{"compound": "Mg1 O8 Si1 Zn5", "space_group": "Immm", "system": "on the lattice of Zn5CdSiO8", "method": "TM", "calculated E_gap [eV]": 1.39}
{"compound": "Mg2MoInO6", "space_group": "R3", "system": "-1% biaxial strain in the (0001) plane", "method": "SCAN", "calculated E_gap [eV]": 0.00}
{"compound": "Cu2ZnSiS4", "space_group": "Pmn21", "system": "+1.5% uniaxial strain along [001]", "method": "DD-r2SCANH", "calculated E_gap [eV]": 2.76, "experiment": "unstrained Cu2ZnSiS4 (orthorhombic wurtz-stannite, Pmn21): optical gap = 3.25 eV (optical band edge)"}
{"compound": "ZrSn2S4Se2", "space_group": "C2/m", "method": "rev-vdW-DF2", "calculated E_gap [eV]": 0.23}
{"compound": "H2 O6 P2 Zr1", "space_group": "P-3m1", "system": "-0.8% biaxial strain in the (0001) plane", "method": "r2SCAN+D3(BJ)", "calculated E_gap [eV]": 4.99}
{"compound": "In3 Se4", "space_group": "R-3m", "method": "HSE06+D3(BJ)", "calculated E_gap [eV]": 0.00, "experiment": "In3 Se4 (phase not stated): optical gap = 0.55 eV (approximate, self-doped n-type)"}
{"compound": "Bi2 Cl1 La1 O4", "space_group": "P4/mmm", "system": "+1% biaxial strain in the (001) plane, other dimensions held", "method": "HISS", "calculated E_gap [eV]": 2.56, "experiment": "unstrained Bi2 Cl1 La1 O4 (P21/c): band gap = 2.79 eV (powder, optical absorption edge)"}
{"compound": "Cd4 Mg1 S1 Te4", "space_group": "I-4m2", "method": "B3PW91", "calculated E_gap [eV]": 2.14}
{"compound": "Be1 Hg5 S4 Te2", "space_group": "P3m1", "method": "rSCAN", "calculated E_gap [eV]": 0.00}
{"compound": "Nb1 Se6 Te2 W3", "space_group": "P-6m2", "system": "+1.6% uniaxial strain along [1-100]", "method": "HSE06+D3(BJ)", "calculated E_gap [eV]": 0.00}
{"compound": "Ag5 Al7", "space_group": "Amm2", "method": "HSE06", "calculated E_gap [eV]": 0.00}
{"compound": "Ca1 Co1 Ge1", "space_group": "P4/nmm", "system": "at 3 GPa", "method": "HSE06", "calculated E_gap [eV]": 0.00}
{"compound": "FePd3Au", "space_group": "Cmcm", "system": "on the lattice of FePd3Cu", "method": "HSE06", "calculated E_gap [eV]": 0.00}
{"compound": "antiperovskite Ca3SnO", "system": "-1.5% biaxial strain in the (110) plane", "method": "HSE06", "calculated E_gap [eV]": 0.32}
{"compound": "Rb2AuI3Br2", "space_group": "P-1", "method": "GW (G0W0@r2SCAN)", "calculated E_gap [eV]": 1.02}
{"compound": "Pb1 Se6 Zn5", "space_group": "P3m1", "system": "on the lattice of PbZn5S6", "method": "HSE06@PBE", "calculated E_gap [eV]": 0.97}